DFT results

Compound  Symmetry  System  lab value  Functional  Remark  Result
NaAlGeO₄  Pmc2₁  -  -  r2SCAN  -  volume 9.2 Å^3/atom
Fe₃Zn  P4/mmm  -  -  r2SCAN  -  computed energy gap 0.00 eV
LaCoNi3B4  Pc  no spin  -  PBE  -  density 6.99 g/cm3; E_coh 5.78 eV/atom; DOS at EF 0.56 per eV per atom
TaNbCo₄In₂  R3̄m  -  -  r2SCAN  -  formation energy per atom -0.14 eV/atom
Ge₃Mo₄Se₁₁  P3  -  -  r2SCAN+D4  -  formation energy per atom -0.54 eV/atom
Ag2BiCu2Pd2O8  Fmmm  -  -  r2SCAN  -  formation energy per atom -0.61 eV/atom
LiCaH₃  Imma  -  -  r2SCAN  -  density 1.71 g/cm3; E_coh 2.70 eV/atom
Cs2RbLuCl6  Fm-3m  -  -  r2SCAN0  -  computed direct gap Eg^dir 7.46 eV; density 3.38 g/cm3
Ba₂CdAu₂O₆  P2/m  no spin  -  r2SCAN+rVV10  -  formation energy per atom -1.50 eV/atom
B2 ScPt  Pm3̄m  no spin  -  r2SCAN  -  density 11.25 g/cm3; E_coh 6.16 eV/atom; DOS at EF 0.543 per eV per atom
GaCr₄S₈  F4̄3m  -  -  r2SCAN  -  largest local moment 2.64 μ_B; saturation magnetisation μ_0M_s 0.53 T; spin polarization ratio at the Fermi energy (absolute value) 100 %; FM stabilisation energy against the most favourable competing order 8 meV per magnetic atom
CaPd₃V₄O₁₂  Im3̄  -  volume = 10.14 Å³/atom (300 K, diffraction)  r2SCAN  -  volume 10.1 Å^3/atom
Ra2BiTaO6  P4/mmm  -  -  HSE06  -  magnetic moment per atom 0.00 μB per atom
Co₂OsPd₂  P4/mmm  -  -  r2SCAN  -  density 13.12 g/cm3; E_coh 5.03 eV/atom; DOS at EF 0.911 per eV per atom
Cs₂CaF₄  I4/mmm  -  -  r2SCAN  -  high-frequency dielectric constant ε∞ (r2SCAN) 2.25
KCdP  P4/nmm  -  -  HSEsol  -  computed direct gap Eg^dir 1.27 eV; density 4.04 g/cm3; energy relative to competing phases -99 meV per atom
ScRuRhSb  F4̄3m  -  -  r2SCAN  -  largest local moment 0.61 μ_B; saturation magnetisation μ_0M_s 0.18 T; spin polarization ratio at the Fermi energy (absolute value) 97 %; FM stabilisation energy against the most favourable competing order 19 meV per magnetic atom
BaOs₂O₆  P3̄1m  -  -  r2SCAN  -  largest local moment 1.16 μ_B; saturation magnetisation μ_0M_s 0.00 T; FM stabilisation energy against the most favourable competing order -282 meV per magnetic atom
Sr2Mn3Sb2O2  I4/mmm  -  -  r2SCAN  -  density 5.70 g/cm3; energy relative to competing phases -22 meV per atom; E_coh 4.18 eV/atom; DOS at EF 0.23 per eV per atom
Ca4Y8Co5Bi  Immm  -  -  r2SCAN  -  volume 26.0 Å^3/atom
Ni₇In₂Si₈O₂₆  P1  -  -  r2SCAN+U  the magnetic order is undecided  largest local moment 1.71 μ_B; saturation magnetisation μ_0M_s 0.16 T; FM stabilisation energy against the most favourable competing order -1 meV per magnetic atom
BaSrSbCl  Pnma  -  -  r2SCAN+rVV10  -  volume 36.2 Å^3/atom
CaTcO3  Pm-3m  -  -  r2SCAN  -  largest local moment 1.44 μ_B; saturation magnetisation μ_0M_s 0.00 T; FM stabilisation energy against the most favourable competing order -453 meV per magnetic atom
half-Heusler MgNiSb  -  -  -  r2SCAN  -  formation energy per atom -0.44 eV/atom